DFT results

When trigonal ZrSeS (P3m1) is calculated with QSGW with the vertex, the vertex-corrected QSGW band gap is 1.58 eV and the smallest direct gap in vertex-corrected quasiparticle self-consistent GW is 2.25 eV. As measured, ZrSeS (alloy, P-3m1) has a band gap of 1.32 eV (optical absorption).
When orthorhombic BaCdO₂ (Cmcm) is calculated with QSGW with the vertex, the vertex-corrected QSGW band gap is 3.49 eV and the smallest direct gap in vertex-corrected quasiparticle self-consistent GW is 3.79 eV.
When BaMgBiH (P3m1) is calculated with QSGW with the vertex, the vertex-corrected QSGW band gap is 2.39 eV and the smallest direct gap in vertex-corrected quasiparticle self-consistent GW is 2.57 eV.